Ru3Si2W (P4/mmm) was studied in vdW-DF-C09, where its density of states within about 0.4 eV of the Fermi level equals 0.421 states/eV per atom.
PtSiTi (F-43m) was studied in mBEEF, where its volume equals 16.5 Å³/atom.
Within DFT-HSE06, Li2STe3Tl2 (C2) is found to have a calculated band gap of 1.29 eV.
Experiment gives HgS (P3221) a volume of 23.55 Å³/atom (diffraction). Within r2SCAN+D3(BJ), cinnabar (mercuric sulfide) (P3221) is found to have a volume of 24.1 Å³/atom.
Rh3Sn (Pm-3m) was studied in MACE-MPA-0 (machine-learned potential), where its lowest optical phonon at the zone centre (negative if imaginary) equals 94.72 cm⁻¹.
Within DFT-PBEsol, AsIn5NP3 (Imm2) (uniaxially strained by -3% along [100], zero transverse strain) (remark: without LO-TO splitting) is found to have a highest zone-center phonon frequency of 427 cm-1.
Within DFT-PBEsol, hexagonal gadolinia (sheared by +2.25% between the [1-100] and [0001] axes) is found to have a net magnetic moment of 2.80 μB/atom.
SrWS4 (I41/a) was studied in DFT-HSE06, where its calculated band gap equals 2.01 eV.
Within DD-RSH-CAM, Cu2LaO2ScTe2 (P4mm) is found to have a calculated band gap of 1.40 eV.
KLuTe2 (R-3m) was studied in HSE12s, where its calculated smallest direct gap equals 3.176 eV.
NiCu2Al (P4/mmm) (on the lattice of TiCu2Al) was studied in DFT-PBEsol, where its density of states within about 0.2 eV of the Fermi level equals 0.468 states/eV per atom, its mean Fermi velocity equals 5.274 10⁵ m/s, its largest spin moment on one atom equals 0.000 μB, its Drude plasma energy (mean over directions) equals 5.565 eV, its Drude plasma energy (in the basal plane) equals 6.206 eV and its Drude plasma energy (along c) equals 3.984 eV.
HgS5Zn4 (I-4) ((001) in-plane biaxial strain of +0.8%) was studied in SevenNet-0 (machine-learned potential), where its volume equals 21.6 Å³/atom.
Within BLYP, IrSi2Ti2 (P4/mbm) is found to have a formation energy of -0.74 eV/atom.
Within DFT-PBEsol, NNi3Sn (Pm-3m) ((111) in-plane biaxial strain of +1.5%) is found to have a volume of 11.5 Å³/atom.
Within DFT-r2SCAN, In8PbSn (C2/m) (-2.4% biaxial strain in (010), no Poisson relaxation) is found to have a density of states within about 0.2 eV of the Fermi level of 0.405 states/eV per atom.
Within vdW-DF3-opt1, KCdP (P63/mmc) is found to have a lowest optical phonon at the zone centre (negative if imaginary) of 51.14 cm⁻¹.
CaF6NaRb2 (Fm-3m) was studied in PET-MAD-S 1.6 (machine-learned potential), where its volume equals 17.3 Å³/atom.
Within vdW-DF3-opt1, Se3TeZr4 (I4mm) is found to have a volume of 21.4 Å³/atom.
Within PET-MAD-S 1.6 (machine-learned potential), Ba2CaNbO6 (C2/m) (-1.5% [100] uniaxial strain) (remark: without LO-TO splitting) is found to have a highest zone-center phonon frequency of 758 cm-1.
Within SevenNet-0 (machine-learned potential), Ti3VW2 (P4/mmm) (remark: not the ground state) is found to have a formation energy of -0.12 eV/atom.
Within DFT-HSE06, GaOTi2 (R3m) is found to have a density of states within about 0.2 eV of the Fermi level of 0.520 states/eV per atom and a mean Fermi velocity of 2.789 10⁵ m/s.
AlAs2Ga2P (I-4m2) was studied in r2SCAN+D4, where its static dielectric constant equals 11.5.
Ag2CdSSe3Si (Cm) was studied in r2SCANh, where its calculated smallest direct gap equals 1.612 eV.
Within HISS, IrSi2 (Fm-3m) is found to have a volume of 14.9 Å³/atom.
LuOPZn (R-3m) (-0.8% [1-100] uniaxial strain) was studied in DFT-PBEsol (remark: doubtful), where its mean electronic relative permittivity equals 8.851 and its long-wavelength refractive index (mean over directions) equals 2.975.
As4Cd2SiSn (I-42m) (+1.2% [100] uniaxial strain) was studied in DFT (LDA), where its density of states within about 0.2 eV of the Fermi level equals 0.098 states/eV per atom, its energy relative to the unstrained cell equals 0.559 meV/atom and its uniaxial stress, positive in tension equals 0.580 GPa.
Within DFT-PBEsol, Al2BGaP4 (P3m1) is found to have a formation energy of -0.29 eV/atom.
AgLaMoO8W (I-4) was studied in PET-OMAD-S (machine-learned potential), where its shear modulus (Hill average) equals 18.97 GPa, its Young's modulus (Hill average) equals 52.52 GPa, its elastic constant C11 equals 103.8 GPa, its elastic constant C12 equals 52.35 GPa, its elastic constant C13 equals 65.09 GPa and its elastic constant C33 equals 112.0 GPa.
AuFe4Zr (F-43m) was studied in PBEsol+DMFT, where its largest lasting moment of a d shell in the paramagnet equals 1.598 μB, its largest instantaneous moment of a d shell equals 2.280 μB and its mass enhancement of the quasiparticles equals 3.771.
Within r2SCAN+rVV10, Ca5O6Sr (C2/m) is found to have a formation energy of -3.22 eV/atom.
Experimentally, unstrained AlSb (zincblende, F-43m) has a smallest direct gap of 2.3 eV (295 K, critical point E0, electroreflectance). Within EV93, AlSb (F-43m) (+2.25% shear strain between [110] and [001]) is found to have a calculated smallest direct gap of 1.756 eV.
O6ScY3 (R-3) (-1% [11-20] uniaxial strain) was studied in DFT-PBEsol, where its volume equals 13.8 Å³/atom.